Computed values

[v2-sregTM] Ga2CuPd4Mn (P4/mmm), under an applied pressure of 6 GPa: density of electronic states g(E) within roughly 0.4 eV on either side of the Fermi level = 0.387 states/eV per atom, maximum local spin moment = 3.753 μB
[PET-OMat-S (machine-learned potential)] PdCoCaGe2 (I-4m2): volume per atom = 17.9 A^3/atom
[HSE06] Ba2Si3O8 (P21), biaxially strained by +1.5% in the (001) plane: electron effective mass m* = 0.46 m₀
[r2SCAN+D3(BJ)] C12H12N2Te2 (P-1): calculated Eg = 1.57 eV
[PET-OMat-S (machine-learned potential)] ScHf3Ge4Sb4 (Amm2): E − E(I4mm ordering) = 1.277 meV atom⁻¹
[r2SCAN] L12 Fe3Ge, ferromagnetic alignment (remark: doubtful): volume per atom = 12.3 A^3/atom; vs lab value: Fe3Ge (P63/mmc): volume = 12.21 Å³/atom (diffraction)
[AM05] Y2Ga4ScAlN8 (Amm2), -3% uniaxial strain along [001], other dimensions held: calculated minimum direct energy gap = 1.862 eV
[r2SCAN+D3(BJ)] ZnSe (R-3m): calculated minimum direct energy gap = 2.291 eV; vs lab value: ZnSe (F-43m): band gap = 2.67 eV (300 K, direct)
[PBEsol] Ni2Ru2Co (I4mm): volume per atom = 11.6 A^3/atom
[HSE06] AlTlAgNaS4 (I-4): electron effective mass m* = 0.30 m₀
[AM05] Li2IrMg (I4/mmm): volume per atom = 14.5 A^3/atom
[LDA (VWN)] Fe3Pt (P2/m): density of electronic states g(E) within roughly 0.2 eV on either side of the Fermi level = 0.866 states/eV per atom, ⟨vF⟩ = 3.264 10⁵ m/s, spin polarization around the Fermi energy = -38.54 %, maximum local spin moment = 2.657 μB; vs lab value: Fe3Pt (Cu3Au type, Pm-3m): ordered moment = 2.7 μB (for Fe, 4.2 K, atomically ordered)
[HSE06] In2Al3AsSb4 (Cm), on the lattice of Ga2Al3AsSb4: calculated minimum direct energy gap = 1.580 eV
[WC] Mo2Cr2NbTa (Imm2): density of electronic states g(E) within roughly 0.2 eV on either side of the Fermi level = 1.151 states/eV per atom
[SevenNet-l3i5 (machine-learned potential)] Cu6Ni (C2/m), uniaxially strained by -1.5% along [010]: strain energy Es = 1.070 meV atom⁻¹, uniaxial stress (tension positive) = -2.012 GPa
[TPSSh] Zn2BaAs2 (P-3m1), biaxially strained by -2% in the (0001) plane: onset energy of strong light absorption (abs. coeff. 10/μm) = 1.879 eV, reflectance at 589 nm = 39.40 %, refractive index n (λ = 589 nm) = 4.152, absorption index k at 589 nm = 0.930, refractive index n (λ = 193 nm) = 1.387, absorption index k at 193 nm = 2.488
[r2SCAN0] C20H20S2 (P-1), under an applied pressure of 2 GPa: calculated Eg = 4.08 eV
[AM05] cubic CaSiO3 perovskite, biaxially strained by -1.5% in the (001) plane: electron effective mass m* = 0.39 m₀
[optB88-vdW] ordered WTe1.75S0.25 (Pm), biaxially strained by +0.75% in the (001) plane: calculated Eg = 0.00 eV
[PBEsol] Mg2CdSSe2 (Imm2): electron effective mass m* = 0.18 m₀
[r2SCAN] YbLaH2O4 (Pm), biaxially strained by -0.8% in the (100) plane: volume per atom = 11.6 A^3/atom
[RPA@r2SCAN] W2HfTa (Fm-3m): enthalpy of formation = 0.09 eV atom⁻¹
[PET-OMAD-S (machine-learned potential)] ordered Si0.4Ge0.6 (R3m), under an applied pressure of 3 GPa: volume per atom = 20.7 A^3/atom
[LDA] GaYB2O6 (R-3) (remark: doubtful: it includes the strain energy of another functional's geometry): enthalpy of formation = -2.95 eV atom⁻¹
[MACE-MPA-0 (machine-learned potential)] Pt5MnSb (P4/mmm): enthalpy of formation = -0.34 eV atom⁻¹
[PBEsol] Pb2MgSbBi (Cmc21) (remark: without LO-TO splitting): highest optical phonon frequency at Γ = 200 cm^-1
[HSE06+BSE] CF4 phase II, under an applied pressure of 8 GPa: binding energy of the first direct exciton = 3.425 eV, optical gap (lowest bright exciton) = 10.41 eV, refractive index n at 589 nm with electron-hole interaction = 1.427
[r2SCAN] ordered Sn0.1875Ge0.75Si0.0625 (R3m), biaxially strained by +0.8% in the (0001) plane: lattice constant a = 4.168 Å, cell length c = 80.50 Å, density = 5.165 g/cm^3, ⟨dNN⟩ = 2.495 Å, minimum distance from Si to its nearest neighbors = 2.401 Å, d_max from Si to its first coordination shell = 2.571 Å
[r2SCAN] CrNa3I6 (P-31c) (remark: without LO-TO splitting): highest optical phonon frequency at Γ = 224 cm^-1
[LDA] AuCl3 (P21/c): calculated minimum direct energy gap = 1.152 eV
[HSE06+D3] Kr (P63/mmc), at 1 GPa: calculated Eg = 8.75 eV; vs lab value: Kr (solid, Fm-3m) at ambient pressure: band gap = 11.7 eV (20 K, optical absorption)
[PBEsol] SrHg4As2 (R-3m), -2.4% [11-20] uniaxial strain, lateral dimensions fixed (remark: doubtful): strain energy Es = 3.473 meV atom⁻¹